Calculated properties

the calcium iridium oxide CaIrO$_3$ (P6$_3$22) (at 2 GPa) was studied in LDA, where its volume equals 12.8 Å³ per atom. Experimentally, CaIrO3 (Cmcm) at ambient pressure has a volume of 11.30 Å³/atom (100 K, diffraction).